Crystal	Space group	Theory	V/N [Å^3/atom]	experiment
CdV2O4	I41/amd	DFT-PBE	12	CdV2O4 (Fd-3m): volume 11.74 Å³/atom (diffraction)
LaRh<sub>4</sub>Si<sub>4</sub>	No. 97	DFT-r2SCAN	17	-
C<sub>2</sub>Mo<sub>2</sub>V	No. 166	DFT-r2SCAN	11	-
Ag<sub>2</sub>CuTe<sub>2</sub>Tl	No. 2	r²SCAN+rVV10	25	-